Task: estimate the PBEsol result for MgSe$_{2}$ (space group Pnnm, orthorhombic) (on the lattice of MgTe2) (remark: without LO-TO splitting).
Answer: ω$_{max}$(Γ) 235 cm⁻¹

Task: estimate the SCAN+rVV10 result for Si2Te (space group Cmcm) (at 2 GPa).
Answer: volume 24.6 Å3/atom

Task: estimate the PBEsol result for PrPdSn (space group P$\bar{6}$2m, hexagonal).
Answer: DOS near E$_{F}$ (about ±0.2 eV) 2.602 states/eV per atom, spin polarization near the Fermi level 90.35 % and largest on-site spin moment 2.065 μ_B

Task: estimate the LDA result for CoGa$_{2}$Se$_{4}$ (space group I$\bar{4}$2m, tetragonal).
Answer: largest on-site spin moment 2.030 μ_B

Task: estimate the r²SCAN+SOC result for L10 NiPt.
Answer: net magnetization 0.60 Bohr magnetons per atom
Experimentally, NiPt (disordered, Fm-3m) has a saturation moment per atom of 0.25 μB (disordered, vibrating sample magnetometer).

Task: estimate the HSE06 result for SrIrCd$_{2}$ (space group Cm, monoclinic).
Answer: volume 26.0 Å3/atom

Q: What does GFN1-xTB (tight binding) give for 2H-NbSe2 (space group P63/mmc)?
A: The volume is 17.7 Å3/atom.
When it is measured, the volume is 21.44 Å³/atom (diffraction).

Q: What does r²SCAN+D3(BJ)-ATM give for SrCaZnBiAs (space group Cmc21)?
A: The formation energy from the elements is -1.03 eV per atom.

Task: estimate the HSE06 result for Tm$_{2}$In (space group P6$_{3}$/mmc, hexagonal).
Answer: DOS near E$_{F}$ (about ±0.4 eV) 0.502 states/eV per atom, spin polarization near the Fermi level -48.65 % and largest on-site spin moment 1.980 μ_B

Task: estimate the LDA result for Mg$_{3}$Y$_{3}$ZnSi$_{2}$ (space group P$\bar{6}$2m, hexagonal).
Answer: DOS near E$_{F}$ (about ±0.2 eV) 0.516 states/eV per atom

Q: What does PBEsol give for B$_{7}$NP$_{6}$ (space group I$\bar{4}$m2, tetragonal)?
A: The reciprocal of the direction-averaged inverse hole effective mass is 0.314 m_e, the Voigt–Reuss–Hill shear modulus is 142.4 GPa, the aggregate Young's modulus Y (VRH) is 338.9 GPa, the elastic constant C$_{11}$ is 421.9 GPa and the elastic constant C$_{12}$ is 31.74 GPa.

Task: estimate the PET-OMat-S (machine-learned potential) result for Sc2VMoGa2 (space group P-4m2).
Answer: volume 17.8 Å3/atom

Q: What does PBEsol+D3(BJ) give for CuIn3Sb2S2 (space group P-4m2)?
A: The computed energy gap is 0.00 eV.

Task: estimate the HSEsol result for NaInS$_{2}$ (space group P3m1, trigonal).
Answer: volume 22.6 Å3/atom
As measured, NaInS2 (R-3m) has a volume of 20.76 Å³/atom (diffraction).

Q: What does PBEsol give for BaZrO$_{3}$ (space group R$\bar{3}$, rhombohedral)?
A: The low-frequency dielectric constant is 15.8.
Experimentally, BaZrO3 (perovskite, Pm-3m) has a static permittivity of 43 (298 K).

Task: estimate the optB88-vdW result for BaWF$_{6}$ (space group R$\bar{3}$m, rhombohedral) (remark: doubtful: it relaxed to a cell whose proportions differ from the given one's by over 8%).
Answer: volume 15.2 Å3/atom